Computed values

## B3 AlSb, (1 1 0) facet, film 13.1 angstroms in thickness
r2SCAN results
ionisation energy: 5.07 eV
experimental value: ionisation energy 5.22 eV ((110) face)

## ordered Al₀.₅Ga₀.₅P [P3m1, no. 156], (11-20) facet, film 5.8 angstroms in thickness
LDA results
ionisation energy: 5.91 eV

## NaYF₄, (11-20) thin film, approximately 8 Å thick, {110} in cubic notation, with antimony replacing the outermost yttrium
PBE results
ionisation energy: 6.46 eV

## GaAl4P3As2 [R3m], (11-20) surface, 5.9 Å film
PBEsol results
ionisation energy: 5.45 eV

## alpha-SnSe [Pnma], sheet, 1 layer
rev-vdW-DF2 results
ionisation energy: 4.49 eV
experimental value: SnSe (orthorhombic (GeS-type, Pnma)): ionisation energy 4.92 eV ((100) face, XPS secondary cut-off)

## BP, two-dimensional crystal
PBE+D4 results
ionisation energy: 5.31 eV

## ordered CdS₀.₇₅Te₀.₂₅ [R-3m, no. 166], (11-20) facet, film 7.8 angstroms in thickness
r2SCAN results
ionisation energy: 5.25 eV

## In₃NP₂ [P3m1, no. 156], (11-20) facet, film 7.9 angstroms in thickness
LDA results
ionisation energy: 5.38 eV

## rh-In₂O₃, (0001) facet, film 7.4 angstroms in thickness
r2SCAN results
ionisation energy: 6.73 eV
experimental value: In2O3 (Ia-3): ionisation energy 8.15 eV

## Al₆As₅P [Cm, no. 8], (0 1 0) facet, film 12.1 angstroms in thickness
PBE+D3(BJ) results
ionisation energy: 5.26 eV

## MnP₂SnSe₄S₂, two-dimensional crystal
HSE06 results
ionisation energy: 5.56 eV

## GaAl₂PAs₂ [P3m1, no. 156], (11-20) facet, film 7.9 angstroms in thickness
PBE results
ionisation energy: 5.26 eV

## alpha-GeSe, two-dimensional crystal, N = 4 layers
LDA results
ionisation energy: 4.69 eV
experimental value: GeSe (orthorhombic (GeS-type, Pnma)): ionisation energy 5.47 eV (photoemission)

## In₃P₂As [P3m1, no. 156], (11-20) facet, film 4.3 angstroms in thickness
HSE06@PBE results
ionisation energy: 5.67 eV

## Cd4HgTe5 [I-4], (100) surface, 5.1 Å film
PBEsol results
ionisation energy: 5.31 eV

## orthorhombic AgAlO₂, (0 1 0) facet, film 3.4 angstroms in thickness
HSE06@PBE results
ionisation energy: 7.32 eV

## MgZn₅O₆ [P31m, no. 157], (10-10) facet, film 4.9 angstroms in thickness
PBEsol results
ionisation energy: 6.21 eV

## BeZnO₂ [I-42d, no. 122], (1 1 0) facet, film 7.6 angstroms in thickness
HSE06@PBE results
ionisation energy: 7.70 eV

## B1 YN, (0 0 1) facet, film 4.9 angstroms in thickness
LDA results
ionisation energy: 3.27 eV

## CaC₂ [I4/mmm, no. 139], (0 0 1) facet, film 12.7 angstroms in thickness
LDA results
ionisation energy: 6.09 eV

## InN, (10-10) thin film, approximately 12 Å thick, with Al on the outermost In sites
LDA results
ionisation energy: 5.53 eV

## galena (PbS) [Fm-3m, no. 225], (1 1 0) facet, film 10.4 angstroms in thickness
r2SCAN+rVV10 results
ionisation energy: 4.44 eV
experimental value: PbS (Fm-3m): ionisation energy 5 eV (photoemission threshold)

## wurtzite ZnO [P63mc], (10-10) surface, 11.4 Å film
LDA results
ionisation energy: 6.24 eV
experimental value: ionisation energy 7.82 eV ((10-10) face)

## wurtzite ZnSe, (10-10) facet, film 10.5 angstroms in thickness
PBE results
ionisation energy: 5.69 eV
experimental value: ZnSe (phase not stated): ionisation energy 6.82 eV (photothreshold)

## delta-CsPbI₃ [Pnma, no. 62], (0 1 0) facet, film 9.5 angstroms in thickness
PBEsol results
ionisation energy: 5.67 eV
experimental value: CsPbI3 (orthorhombic perovskite, Pnma): ionisation energy 6.25 eV (film, UPS with fitted band onset)

## anhydrite II (CaSO₄), (1 0 0) facet, film 3.5 angstroms in thickness
HSE06@PBE results
ionisation energy: 8.43 eV

## CsLuS₂ [R-3m, no. 166], (11-20) facet, film 6.0 angstroms in thickness
r2SCAN results
ionisation energy: 4.00 eV

## InAl2PAs2 [I-4m2], (100) surface, 10.1 Å film
revTPSS results
ionisation energy: 5.17 eV

## HfGeO₄ [Cmmm, no. 65], (1 0 0) facet, film 9.7 angstroms in thickness
PBEsol results
ionisation energy: 7.74 eV

## BiSb₃Te₆ [Cm, no. 8], two-dimensional crystal, 1L
LDA results
remark: doubtful
ionisation energy: 4.39 eV

## ordered In₀.₅Ga₀.₅S [P6₃mc, no. 186], two-dimensional crystal, N = 3 layers
PBE+D3(BJ) results
remark: doubtful
ionisation energy: 6.30 eV

## ordered In₀.₂₅Al₀.₇₅As [Cm, no. 8], (0 1 0) facet, film 4.1 angstroms in thickness
HSE06@PBE results
ionisation energy: 5.90 eV